DFT results

formula	space group	system	theory	remark	result	experiment
Ti2InN	#160	-	GGA-PBEsol	without LO-TO splitting	highest zone-center phonon frequency 593 cm⁻¹	-
Sc2InN3	Immm	+3% uniaxial strain along [100], other dimensions held	MS0	-	energy relative to the unstrained cell 12.51 meV/atom; uniaxial stress, positive in tension 11.53 GPa	-
SnMg3SeTe3	#25	-	GGA-PBEsol	-	calculated band gap 0.7 eV	-
Li2PbS3	#44	-	r²SCAN	-	mean lattice thermal conductivity at 300 K 6.976 W/(m K); mean lattice thermal conductivity at 300 K with a single isotope of each element 7.070 W/(m K)	-
LiInSSe	#24	ε_[100] = -1.5%, uniaxial	GGA-PBEsol	-	static dielectric constant 9	-
TaW3Mo3Al	#146	-	vdW-DF2	-	volume 17 Å³ per atom	-
In4NP2As	#8	-	GGA-PBEsol	-	shear modulus (Hill average) 31.63 GPa; Young's modulus (Hill average) 82.92 GPa; Poisson's ratio (Hill average) 0.311; Vickers hardness (empirical estimate) 4.777 GPa; longitudinal speed of sound in a polycrystal 4.586 km/s; transverse speed of sound in a polycrystal 2.404 km/s	-
Ta2ZnAl	I4/mmm	on the lattice of Ta2AuAl	HSE06	-	calculated band gap 0.0 eV	-
Y2Ni2Al	#71	-	SevenNet-l3i5 (machine-learned potential)	-	volume 19 Å³ per atom	-
Ni6Ge2Si	#189	-	WC	-	density of states within about 0.2 eV of the Fermi level 0.316 states/eV per atom	-
LaNiSi2	#160	at the lattice parameters of SrNiSi2	r²SCAN	-	resistivity times mean free path, ρλ (in the basal plane) 16.90 10⁻¹⁶ Ω m²; resistivity times mean free path, ρλ (along c) 22.20 10⁻¹⁶ Ω m²	-
Sb2Se2Te	R-3m	-3% uniaxial strain along [0001]	LDA	-	volume 27 Å³ per atom	unstrained Sb2Se2Te (R3m): volume = 28.79 Å³/atom (diffraction)